Computed values

rock-salt indium monophosphide was studied in rVV10, where its density of states within about 0.2 eV of the Fermi energy equals 0.576 states/eV per atom.

Within GGA-PBEsol, trigermanium tetranitride (Ge3N4) (I-43d) is found to have an average volume per atom of 11 A^3/atom.

Within GGA-PBE, PtPdTe2Se2 (Pm) is found to have a ΔHf of -0.3 eV per atom.

Within GGA-PBEsol, an isolated sheet of germanium(II) selenide (GeSe) (biaxial in-plane strain ε = -2%) is found to have a softest optical mode frequency at q = 0 (negative if unstable) of 70.37 cm-1.

Within PBE+D3(BJ), W2S3Se (Cm) is found to have an energy relative to the ordered Pmn21 structure of 3.700 meV per atom.

ScGe2SbSe5 (P3m1) was studied in LDA, where its mh* (harmonic average over directions) equals 0.937 m_0.

MgCoTe4 (P21/c) was studied in GGA-PBEsol, where its ⟨dNN⟩ (Co site, 6-fold coordination) equals 2.586 Å.

Within GGA-PBE, cubic CsPbF3 (Pm-3m) (-2% biaxial strain in the (001) plane) is found to have a total energy per atom referenced to zero strain of 6.372 meV per atom and a direction-averaged in-plane stress σip (positive for tension) of -2.006 GPa.

Within r2SCAN0, Ge7Si (P3m1) is found to have a theoretical band gap of 1.4 eV.

Mg3Sb2As2P2 (Cmm2) (-0.5% [010] uniaxial strain) was studied in r²SCAN, where its average volume per atom equals 27 A^3/atom.

Within revTPSS, WGeSi (Cm) is found to have a theoretical band gap of 0.0 eV.

AlGaB2N4 (Amm2) was studied in LDA, where its average volume per atom equals 8 A^3/atom.

Within PBE+U, Zn2SnSiO6 (R3) is found to have a mh* (harmonic average over directions) of 2.157 m_0.

Li2CoCl4 (Cmmm) (+1.6% [100] uniaxial strain) was studied in PBE0, where its max. atomic spin moment ms equals 2.658 Bohr magnetons. Experimentally, unstrained Li2CoCl4 (Cmmm) has an ordered moment of 2.1 μB (for Co, 1.5 K, zero-field neutron powder diffraction).

Within GGA-PBE, K2BrI (P4/mmm) is found to have a compression modulus of 14 GPa.

Within GGA-PBE, ruthenium tetraboride (RuB4) (Pnnm) (-1.2% [100] uniaxial strain) is found to have an average volume per atom of 8 A^3/atom.

BaMnPbBi (Imm2) (+1.2% [001] uniaxial strain) was studied in GGA-PBEsol, where its net spin moment equals 0.0 μB/atom.

Within GGA-PBE, InGaAlP3 (Imm2) (+3% biaxial strain in the (001) plane, other dimensions held) is found to have a theoretical band gap of 1.0 eV.

BaPd2SbBi (Pmm2) ((001) plane strained biaxially by +1.2%) was studied in GGA-PBE, where its unit-cell parameter a equals 4.927 Å, its cell parameter along the b axis equals 4.937 Å, its c equals 10.82 Å, its crystallographic density Dx equals 8.591 g/cc, its mean distance to the closest neighbouring atom equals 2.930 Å and its shortest Pd–X distance (X in the first shell) equals 2.713 Å.

Within GGA-PBE, Rb2PdC2 (P-3m1) ((0001) plane strained biaxially by +0.75%) (remark: without LO-TO splitting) is found to have a top zone-centre optical mode of 1825 cm-1. In experiments on unstrained Rb2PdC2 (P-3m1), the highest zone-centre phonon is 1842 cm⁻¹ (powder, Raman).

elemental silicon-II was studied in GFN1-xTB (tight binding) (remark: without LO-TO splitting), where its top zone-centre optical mode equals 291 cm-1. As measured, Si (diamond, Fd-3m) has a highest zone-centre phonon of 520.2 cm⁻¹ (single crystal, 298 K, Raman scattering).

monoclinic GaAlO3 was studied in GLLB-SC, where its theoretical direct band gap equals 6.235 eV. In the lab, GaAlO3 (alloy, R-3c) shows a band gap of 6.45 eV (film, XPS energy-loss onset).

AuCuSn2 (Imm2) was studied in PET-OMat-S (machine-learned potential), where its ΔHf equals -0.1 eV per atom.

niccolite (nickel monoarsenide) was studied in PW91, where its density of states within about 0.2 eV of the Fermi energy equals 0.623 states/eV per atom.

Within HSE06@PBE, In2SiGeO7 (Cm) (+1.6% [001] uniaxial strain) is found to have a theoretical band gap of 4.2 eV.

Tl (P63/mmc) was studied in r²SCAN (remark: doubtful: the k-mesh, or the interpolation on it, may be too coarse; without LO-TO splitting), where its top zone-centre optical mode equals 85 cm-1.

Si3C (R3m) (at 20 GPa) was studied in PET-OMat-S (machine-learned potential), where its average volume per atom equals 12 A^3/atom.

MoC2 (P6222) was studied in LDA, where its ΔHf equals 1.2 eV per atom.

cobalt monohydride (CoH) (Fm-3m) was studied in r²SCAN, where its average volume per atom equals 6 A^3/atom.

Ni3Sn2Bi2 (Cm) (+1% [100] uniaxial strain) was studied in GGA-PBE, where its theoretical band gap equals 0.0 eV.

Within GGA-PBEsol, SnSi5C6 (P3m1) (under an applied pressure of 4.5 GPa) is found to have a mh* (harmonic average over directions) of 0.616 m_0.

LiZr2S4 (C2/m) was studied in r²SCAN, where its average volume per atom equals 20 A^3/atom.